MACE-MPA-0 (machine-learned potential) gives CoFe [Cmme] an average volume per atom of 12 Å3/atom. Experiment gives CoFe (Pm-3m) a volume of 11.66 Å³/atom (diffraction).
PBEsol gives Ni₃Pb [Pm-3m] an average volume per atom of 13 Å3/atom.
r2SCAN+rVV10 predicts that CuMoO4 [C2/c] has an average volume per atom of 12 Å3/atom. In experiments on CuMoO4 (P-1), the volume is 12.68 Å³/atom (diffraction).
PBEsol predicts that ErTl₃ [Pm-3m] has an average volume per atom of 26 Å3/atom. Measurements on it find a volume of 25.32 Å³/atom (diffraction).
r2SCAN predicts that CuCdGaS₃ [Cc] (P1 atomic arrangement with 71% mixed pairs) has an average volume per atom of 21 Å3/atom.
HSE06 predicts that TiTaCr [Imma] has an average volume per atom of 15 Å3/atom.
rVV10 gives rock-salt TaC [Fm-3m] (ε_biax = -3.6% in the (111) plane) an average volume per atom of 11 Å3/atom. Measurements on unstrained TaC (Fm-3m) find a volume of 11.04 Å³/atom (diffraction).
PBEsol gives Cr₅Mo₄Fe [P4/mmm] an average volume per atom of 13 Å3/atom.
r2SCAN gives NaZr₃O₆ [Cm] an average volume per atom of 13 Å3/atom.
LDA predicts that Rh5RuAl6 [Cmmm] has an average volume per atom of 13 Å3/atom.
r2SCAN+D3(BJ) gives C34H26 [P-1] (at 0.5 GPa) an average volume per atom of 9 Å3/atom. As measured, C34H26 (P-1) at ambient pressure has a volume of 10.18 Å³/atom (293 K, diffraction).
MACE-MPA-0 (machine-learned potential) gives CrGa [Pm-3m] an average volume per atom of 15 Å3/atom. In experiments on CrGa (R-3m), the volume is 13.78 Å³/atom (diffraction).